Calculations on CaMgNiH4 (P213) with r²SCAN+rVV10 yield a mean atomic volume of 10.6 Å^3/atom.
Calculations on Sc2ZrP2H2 (R-3m, #166) with r2SCAN meta-GGA yield a mean atomic volume of 14.7 Å^3/atom.
With r²SCAN+rVV10, we obtain for NaHgAs (P63/mmc, #194) a total magnetic moment per atom of 0.00 μ_B/atom.
With HSE06 hybrid DFT, we obtain for CdGeSiO5 (P21, #4) a total magnetic moment per atom of 0.00 μ_B/atom.
With HSE06 hybrid DFT, we obtain for sodium metaphosphate (NaPO3) (P21, #4) a computed band gap of 7.09 eV.
As measured, HgO (Pnma) has a band gap of 2.21 eV (300 K). Calculations on montroydite (HgO) (Pnma) with rev-vdW-DF2 yield a computed band gap of 1.23 eV.
Experimentally, InVO4 (phase not stated) has a density of 4.61 g/cm³ (crystalline phase). With r2SCAN meta-GGA, we obtain for indium orthovanadate (InVO4) (I41/amd, #141) a crystallographic density Dx of 5.20 g cm⁻³, a formation energy with respect to competing phases of 61 meV/atom and an energy of cohesion of 5.29 eV/atom.
With anisotropic Eliashberg theory in r²SCAN, we obtain for PtCuSi (Pnma, #62) a r2SCAN superconducting critical temperature from the anisotropic Eliashberg equations of 0.6 K.
Calculations on TlCu4Se3 (P4/mmm) with r2SCAN meta-GGA yield a logarithmic average phonon frequency ω_log in r2SCAN of 8.2 meV and a λep⟨(ħω)²⟩ with the r²SCAN functional of 38 meV².
Experiment gives MnCoGe (P63/mmc) a saturation moment per atom of 0.9267 μB (hexagonal Ni2In-type, literature measurement). Calculations on Ni2In-type MnCoGe with r2SCAN meta-GGA yield a total magnetic moment per atom of 1.44 μ_B/atom.
With r2SCAN meta-GGA, we obtain for low-temperature monoclinic bismuth(III) phosphate a shear modulus G of 49 GPa and a Young's modulus E of 128 GPa.
Measurements on Hf3Sb (I-4) find a density of 12.37 g/cm³ (Fe3P type, X-ray density, X-ray powder diffraction). Calculations on Hf3Sb (I-4, #82) with r2SCAN meta-GGA yield a crystallographic density Dx of 12.28 g cm⁻³, a formation energy with respect to competing phases of -64 meV/atom, an energy of cohesion of 5.85 eV/atom and a DOS at EF of 0.55 per eV per atom.
Calculations on NaLuSe2 (R-3m, #166) with AMSET (r²SCAN's bands fitted to HSE06's, with spin-orbit coupling) yield an AMSET thermopower at n = 10¹⁹ cm⁻³ and T = 300 K of -313 μV/K, an electrical conductivity at an electron concentration of 10¹⁹ cm⁻³ and 300 K (AMSET) of 90 S/cm, a μe (AMSET, 300 K, second-best axis) of 32 cm²/(V s), an inverse electron lifetime due to polar phonons in the impurity-free crystal at room temperature of 135.4 per ps and a POP share of the total electron scattering rate at room temperature (pure crystal) of 99 %.
With HSE06 hybrid DFT, we obtain for LiScS2 (P-3m1, #164) a computed band gap of 2.40 eV.
With r²SCAN+rVV10, we obtain for SrCaCu2Sb4 (P4mm, #99) a ΔEf of -0.58 eV/atom.
Calculations on GaSbO4 (P21/c) with r²SCAN+rVV10 yield a computed Kane energy parameter of the lowest vertical band-to-band transition of 0.00 eV.